Calculated properties

[DFT-PBEsol] Al3PSb2 [P3m1, #156], cell parameters taken from Al3AsSb2: ⟨dNN⟩ = 2.550 Å, ⟨d⟩ from the P site to its 4 NNs = 2.499 Å
[DFT-PBEsol] YNiO3 [R-3c]: density = 6.396 g/cm3, ⟨dNN⟩ = 1.971 Å, lattice parameter a = 5.356 Å, c-axis length = 12.26 Å, ⟨d⟩ from the Y site to its 9 NNs = 2.477 Å
[MS2] CdCoO2 [Pmmm, #47]: net spin moment = 0.00 μB/atom
[DFT (LDA)] Ta3WS8 [Imm2, #44], -1.2% equibiaxial strain in (010): density of states within about 0.4 eV of the Fermi energy = 0.501 states/eV per atom, ΔE vs. the undeformed cell = 4.469 meV/atom, mean in-plane stress (negative in compression) = -3.627 GPa
[EAM (force field)] FeNi2 [Cmcm, #63]: V/N = 10.5 A^3/atom
[DFT-PBEsol] PdNiAg2 [Pmmm, #47], alternating spin-up and spin-down (010) planes: net spin moment = 0.00 μB/atom
[GFN1-xTB (tight binding)] beta-tin germanium: incompressibility = 102 GPa; vs measured: Ge (diamond, Fd-3m): bulk modulus = 77.2 GPa (298 K)
[hybrid DFT (HSE06)] Al2PAs [Pmn21], +0.8% biaxial strain in the (001) plane: calculated minimum direct band gap = 2.354 eV
[PBE0@PBE] GaAl2P3 [Cm]: calculated minimum direct band gap = 3.138 eV
[DFT-PBE] ZnGeNAs [P3m1, #156], at a pressure of 5 GPa: density of states within about 0.2 eV of the Fermi energy = 0.510 states/eV per atom
[DFT-PBE] tetragonal hafnium oxide: V/N = 11.3 A^3/atom; vs measured: HfO2 (P21/c): volume = 11.53 Å³/atom (diffraction)
[DFT-PBE] VMoSe4 [P21/m, #11]: net spin moment = 0.11 μB/atom